Calculated properties

Task: estimate the r2SCAN result for Zr3IrCoNiAl3 (space group P-6) (+1.2% biaxial strain in the (0001) plane) (remark: doubtful).
Answer: energy relative to the unstrained cell 2.532 meV/atom

Task: estimate the PBEsol result for IrCo4Ni3 (space group C2/m).
Answer: density of states within about 0.2 eV of the Fermi level 1.177 states/eV per atom, spin polarisation near the Fermi level -54.83 % and largest spin moment on one atom 1.742 μB

Task: estimate the v2-sregTM result for Ni₃Pd₂Mn₂ (space group C2/m, monoclinic).
Answer: density of states within about 0.2 eV of the Fermi level 0.687 states/eV per atom, spin polarisation near the Fermi level -47.41 % and largest spin moment on one atom 3.601 μB

Q: What does MACE-MPA-0 (machine-learned potential) give for Fe₂Mn₂Ge₂N (space group C2/m, monoclinic) (remark: without LO-TO splitting)?
A: The top optical phonon is 453 cm⁻¹.

Q: What does PET-OMat-S (machine-learned potential) give for PbPt₂Pu₂ (space group P4/mbm, tetragonal)?
A: The energy of formation is -0.8 eV per atom.

Task: estimate the r2SCAN result for In2CoNi9 (space group P4/mmm).
Answer: density of states within about 0.4 eV of the Fermi level 0.861 states/eV per atom, spin polarisation near the Fermi level -63.96 % and largest spin moment on one atom 2.167 μB

Task: estimate the PBEsol result for MoB (space group I4₁/amd, tetragonal) (uniaxial strain ε = -3% along [001]).
Answer: volume 10 Å³ per atom
Measurements on unstrained MoB (I41/amd) find a volume of 10.23 Å³/atom (diffraction).

Task: estimate the r2SCAN result for PdTiGe (space group P6̄m2, hexagonal).
Answer: longitudinal speed of sound in a polycrystal 5.476 km/s, transverse speed of sound in a polycrystal 2.774 km/s and elastic Debye temperature 372.3 K